MACE-MPA-0 (machine-learned potential) run on HfCrAg (P4/nmm) finished: formation energy = 0.04 eV/atom
PET-OMat-S (machine-learned potential) run on NbRh (P2/m) finished: volume = 16.0 Å³/atom; vs lab value: NbRh (P4/mmm): volume 15.38 Å³/atom (diffraction)
HSE06 run on Mn2C (I4/mcm) (remark: doubtful: it relaxed to a cell whose proportions differ from the given one's by over 8%) finished: magnetic moment per atom = 2.27 μB per atom
r2SCAN run on CSi2Ge3 (Imm2) finished: volume = 17.9 Å³/atom
r2SCAN+rVV10 run on La2CuAg (R3m) finished: density of electronic states g(E) within roughly 0.2 eV on either side of the Fermi level = 1.258 states/eV per atom, average Fermi velocity = 1.878 10⁵ m/s
SCAN0 run on Bi4S4I3Cl (Cm) finished: calculated electronic band gap = 2.94 eV
PBEsol run on CdZnGe2Sb4 (I-4) (remark: without LO-TO splitting) finished: highest-frequency Γ mode without LO–TO splitting = 218 cm-1
r2SCAN run on BaSn2O3 (C2/c), under +0.75% shear between [001] and [010] (remark: without LO-TO splitting) finished: highest-frequency Γ mode without LO–TO splitting = 636 cm-1